Crystal & Space group & System & Functional & Remark & Result & expt. \\
\hline
collapsed tetragonal CaFe$_2$As$_2$(100) & - & 7.9 Å thick film & optB88-vdW & doubtful: it includes the strain energy of another functional's geometry & surface energy γ 1.65 J m⁻² & - \\
B20 MnSi & P2$_1$3, #198 & - & DFT (LDA) & - & net magnetic moment μ 0.35 μB per atom & saturation moment per atom 0.2 μB (below Curie temperature) \\
Ti$_2$CoCuSb$_2$(11-20) & R3m, #160 & 8.4 Å thick film & DFT-r2SCAN & - & electronic density of states near the Fermi level (within about 0.2 eV) 0.570 states/eV per atom & - \\
PbSnO$_2$Cl$_2$ & Pc, #7 & - & rev-vdW-DF2 & - & orientationally averaged effective hole mass (harmonic average) 2.005 m0 & - \\
ordered PtSe$_{1.25}$Te$_{0.75}$ & P3m1, #156 & neutral tellurium on the platinum site (site 1 of 4), 36-atom host supercell & revTPSS & doubtful: the average over energy may be far from the value at the Fermi level itself, and can even change the other way & electronic density of states near the Fermi level (within about 0.4 eV) 0.333 states/eV per atom & - \\
FeCoPtNi(110) & P4mm, #99 & 7.3 Å thick film & DFT-PBE & doubtful: it includes the strain energy of another functional's geometry & surface energy γ 2.28 J m⁻² & - \\
KSbS2 & C2/c & neutral Sb vacancy, 32-atom cell, from the pure elements & PET-OMat-S (machine-learned potential) & - & formation energy 2.09 eV & - \\
GeSi4C4Sn & P3m1 & neutral C vacancy (site 3 of 4), 30-atom cell & DFT-PBE & - & mean outward displacement of first-shell atoms from the defect site -0.190 angstrom; largest host-atom relaxation distance 0.924 angstrom & - \\
cubic perovskite RbCdF$_3$ & - & substitutional strontium impurity at the rubidium site, site fraction 1/8 & DFT-PBE & doubtful & energy of substitution -0.75 eV & - \\
CaCuP & P63/mmc & (11-20) surface, 6.0 Å film & DFT-PBEsol & - & ionisation energy 4.15 eV & - \\
CoNiAl2 & P21 & (001) surface, 4.6 Å film & MACE-MPA-0 (machine-learned potential) & - & surface energy γ 1.88 J m⁻² & - \\
ordered Hg$_{0.5}$Zn$_{0.5}$S & P3m1, #156 & neutral mercury on the zinc site (site 2 of 3), 36-atom host supercell & DFT-PBE & - & mean outward displacement of first-shell atoms from the defect site 0.179 angstrom; largest host-atom relaxation distance 0.227 angstrom & - \\
orthorhombic Sb$_2$Se$_3$ & Pnma, #62 & free-standing 2D crystal, layer count 2 & rev-vdW-DF2 & - & mean NN distance 2.687 angstrom; thickness t measured between outermost atomic centres 11.35 angstrom; mean layer spacing 6.058 angstrom & - \\
CaAl2Si2-type BaCd$_2$As$_2$ & P-3m1, #164 & substitutional aluminum impurity at the cadmium site, x_Al = 16.7% & DFT-PBE & - & calculated occupied-unoccupied gap 0.000 eV & - \\
zinc-blende AlN & - & substitutional cadmium impurity at the aluminum site, site fraction 1/27 & PET-OMat-S (machine-learned potential) & - & energy of substitution 5.45 eV & - \\
ordered W$_{0.5}$Mo$_{0.5}$N & Imm2, #44 & - & DFT-PBEsol & - & cell parameter a 2.843 angstrom; unit-cell parameter b 5.694 angstrom; cell length c 4.928 angstrom; ρ 12.81 g/cc; mean NN distance 2.153 angstrom; shortest interatomic distance 2.153 angstrom & - \\
HfNbCN & R3m & - & DFT-PBE & - & average volume per atom 11.6 Å^3/atom & - \\
ordered Ga$_{0.2}$Al$_{0.8}$As & I-4, #82 & - & MACE-MPA-0+D3(BJ) (machine-learned potential) & - & modulus of rigidity (Hill average) 35.49 GPa; polycrystalline Young's modulus (Hill) 93.72 GPa; Poisson's ratio (Voigt–Reuss–Hill average) 0.320; theoretical Vickers hardness (H$_v$, empirical model) 5.359 GPa; speed of sound (longitudinal, polycrystalline) 5.777 km/s; polycrystalline transverse sound velocity 2.971 km/s & - \\
Cu2InAlO4 & Pnnm & - & MACE-MPA-0+D3(BJ) (machine-learned potential) & - & average volume per atom 12.0 Å^3/atom & - \\
Mg$_3$GaAlO$_6$ & R3m, #160 & neutral gallium monovacancy, 44-atom host supercell & DFT-PBE & - & net spin magnetic moment per cell 3 Bohr magnetons; largest single-site spin moment (m$_{max}$) 0.494 Bohr magnetons & - \\
HfTiV$_4$H$_8$ & I-4, #82 & - & PET-MAD-S 1.6 (machine-learned potential) & - & ΔE$_f$ -0.28 eV per atom & - \\
HfWO$_4$ & - & (010) surface slab, ~10 Å slab cut parallel to the {110} planes of the tetragonal parent structure & DFT-PBEsol & - & cell parameter a 3.023 angstrom; unit-cell parameter b 6.766 angstrom; mean NN distance 1.983 angstrom; thickness t measured between outermost atomic centres 9.477 angstrom & - \\
InAl$_2$Sb$_3$(11-20) & P3m1, #156 & 4.5 Å thick film & AM05 & doubtful: it includes the strain energy of another functional's geometry & surface energy γ 0.43 J m⁻² & - \\
MnSn$_2$(101) & I4/mcm, #140 & 4.1 Å thick film & DFT-PBE & - & electronic density of states near the Fermi level (within about 0.2 eV) 0.701 states/eV per atom; degree of spin polarisation around E$_F$ -26.69 %; largest single-site spin moment (m$_{max}$) 3.441 Bohr magnetons & - \\
WSeS & P-6m2 & Mo substituting for W (next to 6 Se), 1 in 12 & DFT (LDA) & - & calculated largest spacing between adjacent energy levels near the Fermi level 0.522 eV; calculated occupied-unoccupied gap 0.522 eV & WSeS (P3m1): optical gap 1.89 eV (film, 1 layer, 4 K, reflectance contrast and photoluminescence) \\
WSiC$_2$ & P3m1, #156 & neutral carbon monovacancy (next to 4 W), 32-atom host supercell & vdW-DF-C09 & - & electronic density of states near the Fermi level (within about 0.4 eV) 0.300 states/eV per atom & - \\
B20 CoSi(001) & P2$_1$3, #198 & 11.0 Å thick film & MS2 & - & E$_{vac}$ − E$_F$ 4.56 eV & CoSi (P213): work function 4.87 eV (polycrystal) \\
ordered PbTe$_{0.5}$S$_{0.5}$(11-20) & R-3m, #166 & 8.7 Å thick film & DFT (LDA) & - & electron affinity 3.83 eV & - \\
BiSbSe$_3$ & R3m, #160 & free-standing 2D crystal, number of layers: 1 & PBE+D3(BJ) & doubtful & ionisation energy 5.66 eV & - \\
GaScO$_3$ & P3m1, #156 & free-standing 2D crystal, number of layers: 1 & DFT-HSE06 & - & calculated smallest valence-to-conduction band gap at the same k-point 2.823 eV & - \\
W$_3$Ge$_2$Si$_4$(010) & C2/m, #12 & 6.8 Å thick film & PET-MAD-S 1.6 (machine-learned potential) & - & surface energy γ 1.96 J m⁻² & - \\
MoRuP(10-10) & P-62m, #189 & 21.0 Å thick film & r²SCAN+rVV10 & doubtful: it includes the strain energy of another functional's geometry & surface energy γ 2.96 J m⁻² & - \\